Calculated properties

Q: What does DFT-r2SCAN give for Sn₂NiSrSi (I4mm) (remark: without LO-TO splitting)?
A: The highest optical phonon frequency at Γ is 336 cm⁻¹.

Task: estimate the DFT-PBEsol result for CuNb₂Si₂ (Immm) (remark: without LO-TO splitting).
Answer: highest optical phonon frequency at Γ 462 cm⁻¹

Task: estimate the DFT-r2SCAN result for Sr2Mg2PdPtSi4 (C222) (remark: without LO-TO splitting).
Answer: highest optical phonon frequency at Γ 393 cm⁻¹

Task: estimate the DFT-PBEsol result for TaNa₃S₂Se₂ (Fmm2) (remark: without LO-TO splitting).
Answer: highest optical phonon frequency at Γ 424 cm⁻¹

Q: What does PET-MAD-S 1.6 (machine-learned potential) give for BiTl₃Se₄ (I4/mmm) (remark: without LO-TO splitting)?
A: The highest optical phonon frequency at Γ is 134 cm⁻¹.

Task: estimate the MACE-MPA-0 (machine-learned potential) result for A15 Ta3Au (Pm-3n) (+1% uniaxial strain along [001]) (remark: without LO-TO splitting).
Answer: highest optical phonon frequency at Γ 89 cm⁻¹

Task: estimate the MACE-MPA-0 (machine-learned potential) result for Ga₂CuIr₂VTi₂ (P4̄m2) (remark: without LO-TO splitting).
Answer: highest optical phonon frequency at Γ 261 cm⁻¹

Task: estimate the DFT-r2SCAN result for AlCu₂Ni (F4̄3m) (with the lattice vectors of PtCu₂Al) (remark: without LO-TO splitting).
Answer: highest optical phonon frequency at Γ 256 cm⁻¹

Q: What does DFT-PBEsol give for ZnMgSSe (P6₃mc) (remark: without LO-TO splitting)?
A: The highest optical phonon frequency at Γ is 357 cm⁻¹.

Q: What does DFT-HSE06 give for CoB (Pnma) (remark: without LO-TO splitting)?
A: The highest optical phonon frequency at Γ is 729 cm⁻¹.

Q: What does DFT-r2SCAN give for NbPb₂O₄ (I4/mmm) (remark: without LO-TO splitting)?
A: The highest optical phonon frequency at Γ is 525 cm⁻¹.

Task: estimate the DFT-PBEsol result for LaPd2Al (R-3m) (remark: without LO-TO splitting).
Answer: highest optical phonon frequency at Γ 295 cm⁻¹

Task: estimate the DFT (LDA) result for A15 trimolybdenum silicide (remark: without LO-TO splitting).
Answer: highest optical phonon frequency at Γ 344 cm⁻¹

Q: What does DFT-PBEsol give for Zn₃MgS₂Se₂ (R3m) (remark: without LO-TO splitting)?
A: The highest optical phonon frequency at Γ is 375 cm⁻¹.

Q: What does DFT-r2SCAN give for InCr₂B (P6₃/mmc) (with the lattice vectors of Cr₂AlB) (remark: without LO-TO splitting)?
A: The highest optical phonon frequency at Γ is 778 cm⁻¹.

Task: estimate the DFT-PBEsol result for RbCl₂ (I4/mmm) (remark: without LO-TO splitting).
Answer: highest optical phonon frequency at Γ 357 cm⁻¹

Q: What does DFT-PBEsol give for Hg₅S₃Te₂ (I4̄m2) (remark: without LO-TO splitting)?
A: The highest optical phonon frequency at Γ is 247 cm⁻¹.

Experimentally, unstrained PbO2 (P42/mnm) has a highest zone-centre phonon of 653 cm⁻¹ (Raman).
Q: What does DFT-PBEsol give for lead dioxide (PbO₂) (C2/m) ([010] axis strained uniaxially by +2%) (remark: without LO-TO splitting)?
A: The highest optical phonon frequency at Γ is 606 cm⁻¹.

Q: What does MACE-MPA-0 (machine-learned potential) give for LuAcS₃ (Cmcm) (with the lattice vectors of AcLuSe₃) (remark: without LO-TO splitting)?
A: The highest optical phonon frequency at Γ is 273 cm⁻¹.

Task: estimate the rVV10 result for V₂ZrS₄Se₂ (P3̄m1) (-0.75% isotropic strain within the (0001) plane) (remark: without LO-TO splitting).
Answer: highest optical phonon frequency at Γ 366 cm⁻¹

Q: What does DFT-r2SCAN give for Au₂AsPSe₈ (C2) (remark: without LO-TO splitting)?
A: The highest optical phonon frequency at Γ is 432 cm⁻¹.

Q: What does DFT-r2SCAN give for Pd₈NbHf₃ (Immm) (remark: without LO-TO splitting)?
A: The highest optical phonon frequency at Γ is 199 cm⁻¹.

Q: What does SevenNet-0 (machine-learned potential) give for CaSbO₂Cl (P2₁/m) (remark: without LO-TO splitting)?
A: The highest optical phonon frequency at Γ is 587 cm⁻¹.

When unstrained MoS2 (P63/mmc) is measured, the highest zone-centre phonon is 470 cm⁻¹ (300 K, infrared reflectivity).
Q: What does HSE06+D3 give for rhombohedral molybdenum disulfide ([11̄00] axis strained uniaxially by -2%) (remark: without LO-TO splitting)?
A: The highest optical phonon frequency at Γ is 498 cm⁻¹.

Experimentally, HfS2 (1T, P-3m1) has a highest zone-centre phonon of 337.4 cm⁻¹ (single crystal, 300 K, Raman scattering).
Q: What does DFT-r2SCAN give for HfS2 (Fd-3m) (remark: without LO-TO splitting)?
A: The highest optical phonon frequency at Γ is 335 cm⁻¹.

Task: estimate the DFT-PBEsol result for Si₃GeO₈ (Pmmm) (remark: without LO-TO splitting).
Answer: highest optical phonon frequency at Γ 912 cm⁻¹

Q: What does PET-OMAD-S (machine-learned potential) give for PbGe₈Si₃ (P3m1) (remark: without LO-TO splitting)?
A: The highest optical phonon frequency at Γ is 377 cm⁻¹.

Q: What does WC give for BaPdHgGa (R3m) (remark: without LO-TO splitting)?
A: The highest optical phonon frequency at Γ is 180 cm⁻¹.

Task: estimate the DFT-PBEsol result for Ni₂Pt₃ (C2/m) (remark: without LO-TO splitting).
Answer: highest optical phonon frequency at Γ 223 cm⁻¹

Task: estimate the DFT-r2SCAN result for CdAgLaSb₂ (P3m1) (shear strain of +1.5% between the [112̄0] and [11̄00] directions) (remark: without LO-TO splitting).
Answer: highest optical phonon frequency at Γ 143 cm⁻¹

Task: estimate the PET-OMat-S (machine-learned potential) result for AlV₅ (Cmmm) (under an applied pressure of 10 GPa) (remark: without LO-TO splitting).
Answer: highest optical phonon frequency at Γ 422 cm⁻¹

Q: What does DFT (LDA) give for CrCu₂S₄ (P4̄2m) (remark: without LO-TO splitting)?
A: The highest optical phonon frequency at Γ is 490 cm⁻¹.